Computed values

cubic Ba<sub>2</sub>CaTeO<sub>6</sub> (Fm-3m, cubic)
functional: r2SCAN, with faces that PET-OMat relaxed and DFT didn't
formation energy of a 5 nm particle, from slabs that a learned potential alone relaxed: -2.515 eV per atom

Me3GeNHMe at 150 °C
functional: B3LYP-D3(BJ) saddle energies with OrbMol vibrations in transition-state theory
log10 of the selectivity for oxide: 10.7

cubic PtTl<sub>2</sub> (Fm-3m, cubic), (1 1 0) surface plane
functional: r2SCAN+rVV10
work function: 4.25 eV

UMg2Ru2 (I4/mmm)
functional: DFT (r2SCAN)
volume: 18.1 Å³ per atom

Si: silicon with 2 P added and 3 Si removed, structure 1542ca
functional: PBEsol
energy from the start: -0.62 eV

ZrSnO4 (P2/c)
functional: DFT (r2SCAN)
formation energy: -2.77 eV per atom

RbSrCl3 (Pnma)
functional: r2SCAN+rVV10
density: 2.84 g/cm³
energy above competing phases: 33 meV/atom
cohesive energy: 4.00 eV/atom

cubic Zn<sub>4</sub>B<sub>6</sub>O<sub>13</sub> (I-43m, cubic)
functional: DFT (r2SCAN)
volume: 9.1 Å³ per atom
expt.: volume = 9.08 Å³/atom (240 K, diffraction)

pyrochlore PbTiO<sub>3</sub>
functional: DFT (r2SCAN)
density: 7.48 g/cm³
energy above competing phases: 209 meV/atom
cohesive energy: 5.54 eV/atom
states at Fermi level: 0.41 per eV per atom
expt.: PbTiO3 (P4mm): density = 7.72 g/cm³ (ceramic)

cubic LaPt<sub>3</sub>S<sub>4</sub> (Pm-3n, cubic)
functional: DFT (r2SCAN)
density: 9.28 g/cm³
energy above competing phases: 49 meV/atom
cohesive energy: 5.18 eV/atom
states at Fermi level: 0.45 per eV per atom

hexagonal Ti<sub>5</sub>Ge<sub>3</sub> (P6<sub>3</sub>/mcm, hexagonal), He interstitial defect
functional: DFT (r2SCAN)
binding energy of one added He atom: -2.15 eV
volume that one added He atom takes up: 4.7 Å³
change of the cell's net moment with one He atom added: 0.00 μB

rhombohedral LiMg<sub>2</sub>TcH<sub>6</sub> (R-3, rhombohedral), no spin
functional: DFT (r2SCAN)
density: 3.26 g/cm³
cohesive energy: 2.88 eV/atom